1. monoclinic Fe2RhPt2Al(100) (P2/m): r²SCAN surface energy 2.12 J/m2
2. monoclinic Ag2BiO4 (C2/c): r²SCAN bulk modulus K 134 GPa
3. trigonal Sr2CaF6 (P3112): r²SCAN+rVV10 E_f -4.27 eV atom⁻¹
4. triclinic V5S9 (P-1): r²SCAN E_f -1.10 eV atom⁻¹
5. Li3Ag4Cd6In7S20 (I-4): r²SCAN+rVV10 theoretical bandgap 0.41 eV
6. triclinic Cu4SnSiTe6 (P1): the study of doping limits (r²SCAN+rVV10, against HSE06's band edges) VBM-referenced Fermi energy at the hole-doping limit -0.61 eV, n-type doping limit (E_CBM − EF) 0.17 eV
7. monoclinic MgTi4C3N2 (C2/m): r²SCAN E_f -1.16 eV atom⁻¹
8. Rb2SnP2 (Ibam): HSE theoretical bandgap 1.99 eV
9. Ba2LuMgH3O3 (R3m): HSEsol E_f -1.98 eV atom⁻¹
10. rhombohedral Ni3SnGe(0001) (R-3m), slab: large: RPBE H adsorption energy (RPBE) -0.27 eV, Cl adsorption energy (RPBE) -0.50 eV, RPBE adsorption energy of H relative to that of Cl 0.23 eV
11. tetragonal beryllium telluride (BeTe) (P42/mnm), interstitial hydrogen atom: r²SCAN, against HSE06's band edges donor ionisation energy (EC − ED) 1.90 eV, min(ET − EV, EC − ET) for the deepest defect level 0.76 eV, acceptor charge transition level referenced to the VBM 0.76 eV, formation energy of H_i⁺ at the VBM 1.30 eV
12. hexagonal GaTaW8Se6S12 (P63/mmc): r²SCAN+rVV10 G-modulus 30 GPa, Young's modulus of elasticity 73 GPa
13. tetragonal KZr2In3 (I4/mmm): r²SCAN+rVV10 E_f -0.24 eV atom⁻¹
14. monoclinic BiSbO3 (P21/c): r²SCAN bulk modulus K 37 GPa
15. trigonal Pt2InS3 (P-3m1): HSE theoretical bandgap 0.21 eV
16. tetragonal Sr2CaGa2S5F2 (I-4m2): r²SCAN+rVV10 density 3.60 g/cm^3, energy above the lowest-energy combination of other phases 199 meV per atom, atomisation energy per atom 4.54 eV atom⁻¹
17. Sr2La2Mg2TaSbO12 (P21), (21-1) surface: r²SCAN (remark: may be polar) surface energy 1.49 J/m2
18. orthorhombic CuBS2 (Pna21): HSE theoretical bandgap 2.90 eV [measured: CuBS2 (I-42d): band gap = 3.61 eV (powder, UV-Vis diffuse reflectance)]
19. tetragonal GdLu2Al5O12 (I-42d): r²SCAN+rVV10 E_f -3.60 eV atom⁻¹
20. cubic potassium auride (KAu) (Pm-3m): r²SCAN+rVV10 net magnetic moment μ 0.00 Bohr magnetons per atom
21. monoclinic thallium molybdate (Tl2MoO4) (C2): r²SCAN net magnetic moment μ 0.00 Bohr magnetons per atom
22. orthorhombic La2Ir(001) (Pnma): r²SCAN (remark: perhaps lowered by a distortion) surface energy 0.59 J/m2
23. rhombohedral Ti3Au2C2 (R-3m): r²SCAN, quasi-harmonic to first order thermal expansion coefficient along the c axis at 300 K calculated with r2SCAN 12.4 ×10⁻⁶ K⁻¹
24. monoclinic Pb2YTaO6 (C2/c): r²SCAN shallow-donor binding energy in the hydrogenic effective-mass approximation 1.5 meV, donor Bohr radius 68.0 Å, total (electronic + ionic) dielectric constant ε0 for screening of a point charge 73.4
25. orthorhombic Nb3Mo2In2B5 (Cmcm): r²SCAN+rVV10 E_f -0.59 eV atom⁻¹
26. triclinic PbWTe3 (P-1): LDA net magnetic moment μ 0.00 Bohr magnetons per atom
27. monoclinic KZnH3 (C2/c): r²SCAN net magnetic moment μ 0.00 Bohr magnetons per atom
28. tetragonal Hg5CdZn2S8 (P-42m): r²SCAN E_f -0.47 eV atom⁻¹
29. tetragonal Sr2LaAl2O7 (I4/mmm): r²SCAN density 5.53 g/cm^3, energy above the lowest-energy combination of other phases 36 meV per atom, atomisation energy per atom 6.09 eV atom⁻¹, electronic DOS g(EF) 0.46 per eV per atom
30. CaTa2O4 (Cmcm), (130) surface: r²SCAN (remark: perhaps lowered by a distortion) surface energy 0.80 J/m2
31. ZrPdAgAu (Pmn21), (010) surface: r²SCAN (remark: on (010), nearest to Zr) kinetic barrier to dissociation of surface-bound H2 with the r2SCAN meta-GGA 0.29 eV, r2SCAN TS energy for H2 dissociation relative to the gas-phase molecule and clean surface -0.07 eV
32. orthorhombic magnesium orthovanadate (Mg3V2O8) (Cmce): r²SCAN net magnetic moment μ 0.00 Bohr magnetons per atom